| compound | symmetry | system | method | remark | volume per atom [Å³ per atom] | measured |
|---|---|---|---|---|---|---|
| K2 O2 Zn1 | I4/mmm, No. 139 | - | DFT (r2SCAN) | - | 20 | - |
| La1 S4 Tl2 Y1 | P2/m, No. 10 | biaxial ε∥ = +0.8%, (001) plane | DFT-LDA | - | 26 | - |
| Cl3 Rb1 V1 | P63/mmc, No. 194 | - | DFT (r2SCAN) | not the ground state | 26 | volume 25.77 Å³/atom (diffraction) |
| HfMo3CN3 | Amm2 | - | DFT (r2SCAN) | - | 11 | - |